Calculated properties

- Cu3BSe4 (space group I-42m): r2SCAN meta-GGA net magnetic moment 0.0 μB per atom
- spinel Y2MgTe4, (111) surface plane: r2SCAN meta-GGA surface energy 0.5 J/m²
- Fe2Co3 (space group I4/mmm), (105) surface: r2SCAN meta-GGA (remark: on (105), nearest to Co and Fe) energy of H2O's fragments side by side in r2SCAN -1.64 eV
- Pt17GeO36 (space group P-3m1): optB86b-vdW density 10.39 g/cm³, energy above competing phases 49 meV/atom
- Ba2NdTaO6 (space group Fm-3m): r2SCAN meta-GGA electronic permittivity by r2SCAN 4.30
- ordered Mg0.2Zn0.8S (space group P3m1): r2SCAN meta-GGA electronic permittivity by r2SCAN 5.03
- Mg6GaSn2 (space group P-62m): r2SCAN meta-GGA net magnetic moment 0.0 μB per atom
- Ba2Nb2O7 (space group C2/m): HSE06 hybrid DFT calculated band gap 5.8 eV
- ordered W0.4Mo0.6 (space group I4/mmm): r2SCAN meta-GGA shear modulus 141 GPa, Young's modulus 364 GPa
- double perovskite Sr2ZnUO6, (100) surface plane: r2SCAN meta-GGA (remark: perhaps lowered by a distortion) surface energy 0.9 J/m²
- RbLuO2 (space group R-3m), gap: HSE06, wavelength: 589, thickness: 500: r2SCAN meta-GGA calculated Kane energy of the transition across the least direct gap 2.54 eV
- Ag2Zn2Al (space group C2/c), (112) surface: r2SCAN meta-GGA surface energy 0.8 J/m²
- V5Si2B (space group I4/mcm): r2SCAN meta-GGA elongation of the equilibrium shape 1, flatness of the equilibrium shape 1.11, mean surface energy of the equilibrium shape 2.71 J/m², formation energy of a 5 nm particle -0.381 eV per atom, sphericity of the equilibrium shape 0.97, share of the equilibrium shape on {001} 8.3 %
- SrZn5 (space group Pnma), (101) surface plane: RPBE (remark: relaxed again to a volume 9% larger than its try's) adsorption energy of C by RPBE 3.45 eV
- CrOBr (space group Pmmn): r2SCAN+rVV10 volume 17 Å³ per atom [lab value: volume 17.40 Å³/atom (diffraction)]
- Sb2TeSe2 (space group R3m): HSE06 hybrid DFT calculated least direct gap 0.65 eV